Task: estimate the HSE result for hexagonal AuScO2 in P6_3/mmc, No. 194.
Answer: average volume per atom 14 Å3/atom

Task: estimate the r²SCAN+rVV10 result for tetragonal Ag4PbMg13In2Te20 in I-4, No. 82.
Answer: formation energy with respect to competing phases 42 meV per atom and crystal binding energy relative to isolated atoms 3.09 eV per atom

Task: estimate the HSE result for monoclinic BeSiO3 in Cc, No. 9.
Answer: computed lowest direct bandgap 7.53 eV

Q: What does rev-vdW-DF2 give for trigonal SrSnF6 in P-31c, No. 163?
A: The average volume per atom is 17 Å3/atom.

Q: What does r²SCAN give for cubic La4ON3 in Pm-3m, No. 221?
A: The heat of formation is -2.0 eV per atom.

Task: estimate the r²SCAN result for the (101) facet of orthorhombic Sr2HfO4 in Pbam, No. 55.
Answer: surface formation energy 0.9 J/m2

Q: What does r²SCAN give for hexagonal LaSiO3F in P-62c, No. 190?
A: The average volume per atom is 13 Å3/atom.
Measurements on it find a volume of 13.15 Å³/atom (diffraction).

Task: estimate the r²SCAN result for orthorhombic HfTa5N10 in Amm2, No. 38.
Answer: compression modulus 243 GPa

Q: What does r²SCAN+rVV10 give for trigonal Nb2CSeS in P321, No. 150?
A: The ρ is 5.98 g/cm^3, the formation energy with respect to competing phases is 30 meV per atom, the crystal binding energy relative to isolated atoms is 6.39 eV per atom and the density of states at the Fermi energy is 0.21 per eV per atom.

Q: What does r²SCAN give for HfNb4Si2Sb in I4/mcm?
A: The net spin moment is 0.0 μB per atom.

Q: What does r²SCAN give for the (11-1) facet of monoclinic ZnBePN3 in Cc, No. 9?
A: The surface formation energy is 2.0 J/m2.

Q: What does r²SCAN give for tetragonal SnSi9 in I-4, No. 82?
A: The compression modulus is 89 GPa.

Task: estimate the r²SCAN result for Rb4Ir4Pt4Ge3SiAs4 in P4mm.
Answer: average volume per atom 23 Å3/atom

Task: estimate the HSE result for rhombohedral YCu2ScTe2Se2 in R3m, No. 160.
Answer: computed band gap 1.2 eV

Task: estimate the r²SCAN result for rhombohedral CsYSc2Te4 in R-3m, No. 166.
Answer: modulus of rigidity (G) 24 GPa and modulus of elasticity in tension 59 GPa

Task: estimate the r²SCAN result for orthorhombic NiB in Pnma, No. 62.
Answer: average volume per atom 8 Å3/atom
When NiB (Cmcm) is measured, the volume is 8.02 Å³/atom (diffraction).